Computed values

monoclinic CNTaW [Cm, No. 8] | PET-OMAD-S (machine-learned potential) | bulk modulus 345 GPa
cubic GeS [Fm-3m, No. 225], at the lattice parameters of GeSe | LDA | bulk modulus 46 GPa [experiment: unstrained GeS (alpha-SnS type, Pnma): bulk modulus 40.7 GPa]
orthorhombic C2GeHf2Sn [Imm2, No. 44] | PET-MAD-S 1.6 (machine-learned potential) | bulk modulus 120 GPa
trigonal Ca8CdMgSe10 [P3m1, No. 156] | MACE-MPA-0 (machine-learned potential) | bulk modulus 41 GPa
rhombohedral AlN2Sc [R-3m, No. 166] | PBE | bulk modulus 219 GPa
tetragonal Ni3PdSi8 [P4/mmm, No. 123] | MACE-MPA-0 (machine-learned potential) | bulk modulus 152 GPa
tetragonal MoOS [P4/nmm, No. 129] | PBE+D3(BJ) | bulk modulus 86 GPa
SnS [Fm-3m], on the lattice of PbS | AM05 | bulk modulus 41 GPa [experiment: unstrained SnS (Pnma): bulk modulus 38.68 GPa (polycrystal, 97% dense, ultrasonic speeds)]